{"formula": "rhombohedral BiCd2Br", "sg": "R-3m", "case": "at 2 GPa", "xc": "PBE", "mean atomic volume [A^3/atom]": 29}
{"formula": "alpha-quartz silicon dioxide", "case": "-1% biaxial strain in the (0001) plane", "measured": "unstrained SiO2 (P3121): volume 12.62 Å³/atom (diffraction)", "xc": "PET-OMat-S (machine-learned potential)", "mean atomic volume [A^3/atom]": 13}
{"formula": "rock salt calcium telluride", "sg": "Fm-3m", "case": "at 0.5 GPa", "measured": "CaTe (Fm-3m) at ambient pressure: volume 31.93 Å³/atom (diffraction)", "xc": "PW91", "mean atomic volume [A^3/atom]": 32}
{"formula": "orthorhombic PbAg2PBr", "sg": "Cmmm", "xc": "SCAN", "mean atomic volume [A^3/atom]": 25}